According to r²SCAN, monoclinic Mo2Ti3WC6 (space group C2/m) has an E_form of -0.58 eV/atom.
According to GGA-PBEsol, L12 PtFe3 has an E_form of -0.03 eV/atom.
According to rSCAN, trigonal Cd6S2Se3Te (space group P31m) (remark: doubtful: it includes the strain energy of another functional's geometry) has an E_form of -0.72 eV/atom.
According to rev-vdW-DF2, tetragonal Pd2Cr5V (space group P-4m2) has an E_form of 0.15 eV/atom.
According to GGA-PBEsol, monoclinic Sn2Ge6Se3Te5 (space group Pm) has an E_form of -0.17 eV/atom.
At the MACE-MPA-0 (machine-learned potential) level, monoclinic Ti2Zr3O5 (space group C2/m) shows an E_form of -2.55 eV/atom.
According to HSE, spinel CdAl2O4 (space group Fd-3m) has an E_form of -2.54 eV/atom. Experiment gives CdAl2O4 (Fd-3m) a formation enthalpy of -1917 kJ/mol (298 K, Kubaschewski's thermochemical tables).
According to PET-MAD-S 1.6 (machine-learned potential), monoclinic Ti3HfS2Se4Te2 (space group Cm) (remark: doubtful: it includes the strain energy of another functional's geometry) has an E_form of -1.29 eV/atom.
At the GGA-PBEsol level, orthorhombic Ti5As2S (space group Pbam) shows an E_form of -1.07 eV/atom.
According to PET-MAD-S 1.6 (machine-learned potential), Rh6Al6SiGe2 (space group R-3) has an E_form of -0.78 eV/atom.
At the PET-OMat-S (machine-learned potential) level, hexagonal Au3La (space group P63/mmc) shows an E_form of -0.71 eV/atom.
At the r²SCAN level, cubic Co21B6Sn2 (space group Fm-3m) (remark: doubtful) shows an E_form of -0.10 eV/atom.
According to MACE-MPA-0 (machine-learned potential), a 2D form of monoclinic SbSe (space group C2/m) (1L) (remark: doubtful: it includes the strain energy of another functional's geometry) has an E_form of -0.11 eV/atom.
According to AM05, trigonal Pt3GeBi5 (space group P31m) (remark: doubtful: it includes the strain energy of another functional's geometry) has an E_form of -0.14 eV/atom.
At the GGA-PBEsol level, tetragonal RhRuZr4 (space group P4/mmm) shows an E_form of -0.49 eV/atom.
According to GGA-PBEsol, monoclinic SnRh4Y2Mg2Si3 (space group Cm) has an E_form of -0.84 eV/atom.
According to HSE, Fe2CoPt2Ni (space group P4mm) (remark: doubtful: it includes the strain energy of another functional's geometry) has an E_form of -0.36 eV/atom.
At the GGA-PBEsol level, monoclinic SnAu2In2 (space group P21/m) shows an E_form of -0.20 eV/atom.
At the HSE level, hexagonal InAu2Ca (space group P63/mmc) (remark: doubtful: it includes the strain energy of another functional's geometry) shows an E_form of -0.62 eV/atom.
At the r²SCAN level, orthorhombic CuAgBaSe2 (space group Cmme) shows an E_form of -1.00 eV/atom.
At the r²SCAN level, monoclinic Ni5MnPd2Pt4Fe4 (space group P2/m) shows an E_form of -0.23 eV/atom.
At the rVV10 level, monoclinic MnTi2Se3S3 (space group Cm) shows an E_form of -1.03 eV/atom.
At the r²SCAN level, trigonal Ti8HfNi9 (space group P31m) shows an E_form of -0.36 eV/atom.
According to GGA-PBEsol, tetragonal Cs5HBr4 (space group I4/mmm) has an E_form of -1.54 eV/atom.
At the HSE level, orthorhombic GaInPAs (space group Pmm2) shows an E_form of -0.39 eV/atom.
According to r²SCAN, cubic AlCoRuTi (space group F-43m) has an E_form of -0.76 eV/atom.
At the AM05 level, cubic SnTiSr2O6 (space group Fm-3m) shows an E_form of -2.76 eV/atom.
At the LDA level, tetragonal Al4Mo2Sc (space group I4/mmm) (remark: doubtful: it includes the strain energy of another functional's geometry) shows an E_form of -0.36 eV/atom.
At the rev-vdW-DF2 level, Sb6SeS5 (space group P1) shows an E_form of -0.20 eV/atom.
At the N12 level, rhombohedral RuSn2HfBa4O12 (space group R-3m) (remark: doubtful: it includes the strain energy of another functional's geometry) shows an E_form of -2.35 eV/atom.
At the HSE level, tetragonal Al4CoIr5 (space group P4/mmm) (remark: doubtful: it includes the strain energy of another functional's geometry) shows an E_form of -1.00 eV/atom.
At the HSE level, Ba5Ta4O15 (space group P-3m1) shows an E_form of -3.16 eV/atom.